With GGA-PBEsol, we obtain for InAuS3 (indium gold sulfide) [C2/c] a CBM effective mass of 0.64 mₑ. Calculations on AgGaSSe [P-6m2] with rVV10 yield a DOS near EF (about ±0.2 eV) of 0.490 states/eV per atom. With GFN1-xTB (tight binding), we obtain for a 2D form of NbSSe (+1.5% biaxial strain in its plane) (remark: without LO-TO splitting) a highest optical phonon frequency at Γ of 312 cm-1. Calculations on MgHgTe2 (magnesium mercury telluride) [P4/mmm] with r²SCAN yield a DOS near EF (about ±0.4 eV) of 0.317 states/eV per atom. Calculations on MgZn5O6 (magnesium zinc oxide) [P3m1] (-1% biaxial strain in the (0001) plane) with GGA-PBE yield a computed smallest direct gap of 0.957 eV. With GGA-PBEsol, we obtain for Hf2Nb intermetallic [P-3m1] (at 4 GPa) a DOS near EF (about ±0.2 eV) of 0.968 states/eV per atom. With GGA-PBEsol, we obtain for Sr2CaMoO6 (strontium calcium molybdenum oxide) [Fm-3m] (on the lattice of Ba2CaMoO6) an elastic constant C11 of 207.5 GPa, an elastic constant C12 of 43.19 GPa and an elastic constant C44 of -57.43 GPa. With r²SCAN, we obtain for 3R-CuO2Sc (at 1.5 GPa) a CBM effective mass of 0.69 mₑ. Calculations on wurtzite gallium arsenide with PET-MAD-S 1.6 (machine-learned potential) yield a bulk modulus of 64 GPa. Measurements on GaAs (zincblende, F-43m) find a bulk modulus of 77 GPa. Calculations on gallium phosphide (GaP) with LDA yield a computed bandgap of 1.43 eV. In the lab, it shows a band gap of 2.26 eV (300 K). With GGA-PBE, we obtain for RuFe2Ni intermetallic [P4/mmm] (at 10 GPa) a cell volume per atom of 11.6 Å³/atom. With GGA-PBE, we obtain for murdochite-type Ni6MnO8 [Fm-3m] (remark: not the ground state) an E_form of -0.79 eV per atom. With r2SCAN+rVV10, we obtain for Pb2SSe [P4/nmm] an E_form of -0.70 eV per atom. Calculations on InGaN2 [R3m] with rev-vdW-DF2 yield an E_form of -0.23 eV per atom. With r²SCAN, we obtain for TaMoC2 [R-3m] (+3.6% biaxial strain in the (10-10) plane) (remark: doubtful: it includes the strain energy of another functional's geometry) an energy relative to the unstrained structure of 36.87 meV/atom. With rev-vdW-DF2, we obtain for WMo3Te8 (tungsten molybdenum telluride) [Pmm2] (+0.5% uniaxial strain along [100]) an a-axis length of 3.552 angstrom, a b-axis lattice constant of 14.06 angstrom, a c-axis lattice parameter of 6.117 angstrom, a crystal density of 8.112 g/cm³, a ⟨dNN⟩ of 2.731 angstrom and a minimum first-shell coordination distance d_min of Te of 2.730 angstrom.